{"formula": "wurtzite ZnSe", "sg": "P63mc", "case": "(10-10) surface, 13.8 Å film", "experiment": "ZnSe (cubic, F-43m): electron affinity = 4.09 eV", "xc": "DFT (LDA)", "EA [eV]": 4.33}
{"formula": "β-GaAlO3", "sg": "C2/m", "case": "(100) surface plane, 11.8 Å thin film", "xc": "DFT (PBE)", "EA [eV]": 3.85}
{"formula": "Sc4Se3Te3", "sg": "P2/m", "case": "sheet, 1 layer", "xc": "PBE+D3(BJ)", "EA [eV]": 4.86}
{"formula": "Pb2SnSSe2", "sg": "P3m1", "case": "(11-20) surface plane, 8.6 Å thin film", "xc": "PW91", "EA [eV]": 3.53}
{"formula": "rock-salt KCl", "sg": "Fm-3m", "case": "(110) surface, 6.6 Å film", "experiment": "KCl (Fm-3m): electron affinity = 0.6 eV (published photoelectric threshold minus luminescence-excitation gap)", "xc": "HSE06@PBE", "EA [eV]": 1.29}
{"formula": "Sc2Te3", "sg": "R-3m", "case": "2D form, 3-layer-thick film", "xc": "DFT (LDA)", "EA [eV]": 5.16}
{"formula": "ZnGeBr6", "sg": "R3", "case": "2D form, 3-layer-thick film", "xc": "DFT (LDA)", "remark": "doubtful", "EA [eV]": 5.86}
{"formula": "ordered Ge0.5Si0.5O2", "sg": "C2/m", "case": "(100) surface plane, 13.1 Å thin film", "xc": "PBE+D3", "EA [eV]": 5.95}